Calculated properties

AgC2N3 (Pnma, orthorhombic), -1% uniaxial strain along [001]; B1WC; computed direct band gap 5.075 eV
francium bismuth bromide (FrBiBr6) (R-3, rhombohedral), +1.5% biaxial strain in the (11-20) plane; PBE0-1/3+SOC; computed direct band gap 2.559 eV
indium aluminum phosphide (InAl4P5) (Imm2, orthorhombic), +6.75% shear strain between [100] and [001]; evGW@r²SCAN; computed direct band gap 2.242 eV
Ga5PAs4 (I-4m2, tetragonal); DFT-HSE06; computed direct band gap 1.623 eV [measured: GaP0.2As0.8 (alloy, F-43m): band gap = 1.65 eV (300 K, direct, electroreflectance)]
Föppl-structure LiO, +4.5% shear strain between [0001] and [11-20]; DFT-HSE06; computed direct band gap 4.344 eV [measured: unstrained LiO (P63/mmc): optical gap = 3.0 eV (powder, 295 K, UV/Vis diffuse reflectance)]
barium hafnium zirconium oxide (Ba2HfZrO6) (P4/mmm, tetragonal), -2.4% biaxial strain in the (001) plane; DD-RSH-CAM; computed direct band gap 5.977 eV
SrSnS2 (R-3m); DFT-PBEsol; computed direct band gap 1.176 eV
In2H2O2SeS (Pm, monoclinic); DD-RSH-CAM; computed direct band gap 2.619 eV
Al2PSb (R3m, rhombohedral), -3% biaxial strain in the (10-10) plane; DFT-PBEsol (remark: doubtful: the gap is so narrow that the bands may be crossed or inverted); computed direct band gap 0.129 eV
Cs3TeF (Pm-3m, cubic); AM05; computed direct band gap 2.211 eV
gold aluminum sulfide (AuAlS2) (Pccm, orthorhombic); GW (G0W0@HSE06); computed direct band gap 2.777 eV
CsLuS2 (P63/mmc); DFT-HSE06; computed direct band gap 3.872 eV
Mg2GeSiP4 (I-4, tetragonal), on the lattice of Mg2SnSiP4; DFT-PBEsol; computed direct band gap 1.568 eV
Lu2OSeF2 (R-3m); DFT-PBEsol; computed direct band gap 2.742 eV
B2NP (Pmn2_1, orthorhombic), at 12 GPa; PBE0; computed direct band gap 2.315 eV
zinc-blende ZnS (F-43m, cubic); vdW-DF3-opt1; computed direct band gap 2.006 eV [measured: band gap = 3.6 eV (sphalerite, at Γ)]
MgZn2S2Te (Imm2); PBEsol+D3; computed direct band gap 1.368 eV
K2SiH6 (P-3m1, trigonal); WC; computed direct band gap 1.875 eV
lead hafnium tin oxide (Pb3Hf2SnO9) (P3m1, trigonal); M08-HX; computed direct band gap 6.959 eV
SrP (P-62m); r²SCAN+D4; computed direct band gap 1.407 eV
N2O (Pnma); DFT-r2SCAN; computed direct band gap 6.538 eV
CuBC4N4 (P-43m, cubic), -4.5% uniaxial strain along [001]; DFT-HSE06; computed direct band gap 4.878 eV; energy difference ΔE with respect to the unstrained lattice 1.501 meV atom⁻¹; uniaxial stress σ (positive in tension) -0.660 GPa
magnesium cadmium mercury telluride (Mg2Cd2HgTe5) (Imm2, orthorhombic); DFT-HSE06; computed direct band gap 1.809 eV
cesium rubidium lithium iodide (CsRbLi2I4) (Imm2, orthorhombic), +1% biaxial strain in the (100) plane; DSH; computed direct band gap 6.353 eV
NaGaSe2 (I-42d); B3LYP (remark: doubtful: it relaxed to a cell whose proportions differ from the given one's by over 8%); computed direct band gap 2.959 eV
IrPSe (P2_13, cubic); DFT (LDA); computed direct band gap 1.940 eV
SrGa4O7 (C2/c), +0.75% uniaxial strain along [010]; SCAN0; computed direct band gap 5.333 eV
AsAt3 (R-3), at 6 GPa; B1WC; computed direct band gap 1.933 eV
potassium aluminum selenide (KAlSe2) (R-3m, rhombohedral); SCAN; computed direct band gap 2.714 eV
indium gallium aluminum phosphide (In2Ga2AlP5) (I-4m2, tetragonal); optB88-vdW; computed direct band gap 1.111 eV
sodium lutetium oxide (NaLuO2) (P6_3/mmc, hexagonal), at 2 GPa; DFT-HSE06; computed direct band gap 5.442 eV
rubidium bromide (RbBr3) (P-1, triclinic); B1WC; computed direct band gap 2.653 eV